First-principles data

[LAK] HfTaN (Pmn21), Pmn21 order with 50% unlike pairs: electronic density of states near the Fermi level (within about 0.4 eV) = 0.238 states/eV per atom
[DFT-r2SCAN] Pd8Ta3Si (P-6m2, #187): electronic density of states near the Fermi level (within about 0.4 eV) = 0.661 states/eV per atom
[r2SCAN+D3(BJ)] TaMoSn2S8 (Pmm2): electronic density of states near the Fermi level (within about 0.4 eV) = 0.324 states/eV per atom
[DFT-PBE] FeGa2Te4 (P-42m, #111), +2% biaxial (001) strain at constant perpendicular cell length: electronic density of states near the Fermi level (within about 0.4 eV) = 0.385 states/eV per atom, maximum local spin moment = 3.074 Bohr magnetons, total energy per atom referenced to zero strain = 4.964 meV atom⁻¹, avg. in-plane stress (+ = tension) = 1.302 GPa
[DFT (LDA)] L12 Fe3Ga (Pm-3m, #221), magnetic moments reversed on every other (111) plane: electronic density of states near the Fermi level (within about 0.4 eV) = 1.250 states/eV per atom, maximum local spin moment = 1.706 Bohr magnetons [experiment: Fe3Ga (Fm-3m): ordered moment 2.5 μB (for Fe)]
[AM05] ordered Hf0.5Ti0.5Si (Pmm2, #25): electronic density of states near the Fermi level (within about 0.4 eV) = 0.483 states/eV per atom
[PW91] TaNbS5 (Imma), at 2 GPa (remark: doubtful: the average over energy may be far from the value at the Fermi level itself, and can even change the other way): electronic density of states near the Fermi level (within about 0.4 eV) = 0.421 states/eV per atom
[DFT-PBEsol] In4B4As3Bi5 (Pmm2, #25), lattice parameters set to In4B4As3Sb5 values: electronic density of states near the Fermi level (within about 0.4 eV) = 0.261 states/eV per atom